PET-OMat-S (machine-learned potential) run on CrVO4-type InO4V finished: average lattice thermal conductivity at 300 K = 9.046 W/(m·K), lattice thermal conductivity (κxx + κyy + κzz)/3 at 300 K with one isotope per element = 9.058 W/(m·K)
PET-MAD-S 1.6 (machine-learned potential) run on K2LiSb [R3m, no. 160] (remark: doubtful) finished: average lattice thermal conductivity at 300 K = 1.106 W/(m·K), lattice thermal conductivity perpendicular to the c axis at 300 K = 1.212 W/(m·K), c-axis component of the lattice thermal conductivity tensor at 300 K = 0.895 W/(m·K), lattice thermal conductivity (κxx + κyy + κzz)/3 at 300 K with one isotope per element = 1.119 W/(m·K)
r2SCAN run on MgS3Zn2 [P3m1, no. 156], at 1 GPa finished: average lattice thermal conductivity at 300 K = 18.03 W/(m·K), lattice thermal conductivity perpendicular to the c axis at 300 K = 19.63 W/(m·K), c-axis component of the lattice thermal conductivity tensor at 300 K = 14.84 W/(m·K), lattice thermal conductivity (κxx + κyy + κzz)/3 at 300 K with one isotope per element = 18.83 W/(m·K)
PET-MAD-S 1.6 (machine-learned potential) run on CaO2Sr [P4/mmm, no. 123], 3 + 3 superlattice finished: average lattice thermal conductivity at 300 K = 6.785 W/(m·K), lattice thermal conductivity perpendicular to the c axis at 300 K = 7.093 W/(m·K), c-axis component of the lattice thermal conductivity tensor at 300 K = 6.170 W/(m·K), lattice thermal conductivity (κxx + κyy + κzz)/3 at 300 K with one isotope per element = 6.813 W/(m·K)
PBEsol run on In3P2Bi [I-4m2] finished: average lattice thermal conductivity at 300 K = 4.557 W/(m·K), lattice thermal conductivity perpendicular to the c axis at 300 K = 5.367 W/(m·K), lattice thermal conductivity (κxx + κyy + κzz)/3 at 300 K with one isotope per element = 4.562 W/(m·K)
PBEsol run on Cd2Hg2SeTe3 [P3m1, no. 156] (remark: doubtful) finished: average lattice thermal conductivity at 300 K = 1.339 W/(m·K), c-axis component of the lattice thermal conductivity tensor at 300 K = 1.247 W/(m·K), lattice thermal conductivity (κxx + κyy + κzz)/3 at 300 K with one isotope per element = 1.347 W/(m·K)
PET-OMAD-S (machine-learned potential) run on BGa3N4 [P-43m, no. 215] finished: average lattice thermal conductivity at 300 K = 73.14 W/(m·K), lattice thermal conductivity (κxx + κyy + κzz)/3 at 300 K with one isotope per element = 82.15 W/(m·K)
PET-MAD-S 1.6 (machine-learned potential) run on AlGeO3 [P-31m, no. 162], at 5 GPa finished: average lattice thermal conductivity at 300 K = 37.72 W/(m·K), lattice thermal conductivity perpendicular to the c axis at 300 K = 45.19 W/(m·K), c-axis component of the lattice thermal conductivity tensor at 300 K = 22.79 W/(m·K), lattice thermal conductivity (κxx + κyy + κzz)/3 at 300 K with one isotope per element = 39.17 W/(m·K)
PBEsol run on LaO4Ta [I4_1/amd, no. 141] finished: average lattice thermal conductivity at 300 K = 5.055 W/(m·K), lattice thermal conductivity perpendicular to the c axis at 300 K = 4.379 W/(m·K), c-axis component of the lattice thermal conductivity tensor at 300 K = 6.406 W/(m·K), lattice thermal conductivity (κxx + κyy + κzz)/3 at 300 K with one isotope per element = 5.056 W/(m·K)
PET-OMAD-S (machine-learned potential) run on MgO3Zn2 [Imm2, no. 44] finished: average lattice thermal conductivity at 300 K = 30.74 W/(m·K), lattice thermal conductivity (κxx + κyy + κzz)/3 at 300 K with one isotope per element = 33.10 W/(m·K)
PET-OMat-S+D3(BJ) (machine-learned potential) run on GeN4SnZn2 [I-4, no. 82], -0.5% uniaxial strain along [001] finished: average lattice thermal conductivity at 300 K = 41.53 W/(m·K), lattice thermal conductivity perpendicular to the c axis at 300 K = 41.45 W/(m·K), c-axis component of the lattice thermal conductivity tensor at 300 K = 41.70 W/(m·K), lattice thermal conductivity (κxx + κyy + κzz)/3 at 300 K with one isotope per element = 45.17 W/(m·K)
PET-MAD-S 1.6 (machine-learned potential) run on half-Heusler BiCoZr, -2% uniaxial strain along [110] finished: average lattice thermal conductivity at 300 K = 15.50 W/(m·K), lattice thermal conductivity (κxx + κyy + κzz)/3 at 300 K with one isotope per element = 15.75 W/(m·K); vs observed: unstrained BiCoZr (F-43m): thermal conductivity 9 W/(m K) (polycrystal, 295 K, less the electrons' part)